Within CHGNet 0.3.0 (machine-learned potential), HfSiO4 (P-3m1) (at 0.5 GPa) is found to have a volume per atom of 22.5 Å³ per atom. Measurements on HfSiO4 (I41/amd) at ambient pressure find a volume of 10.73 Å³/atom (diffraction). Within HSE06+D3(BJ), CdPbSeTe (P3m1) is found to have a calculated lowest direct bandgap of 2.142 eV. Within DFT-PBEsol, the gallium aluminum nitride GaAl₃N₄ (Cm) (-0.5% equibiaxial strain in (001)) is found to have a volume per atom of 10.6 Å³ per atom. Within DFT-r2SCAN, Ge₂HfO₈Zr (I4̄) (-1% equibiaxial strain in (001)) (remark: doubtful) is found to have a m_e* of 1.06 m_e.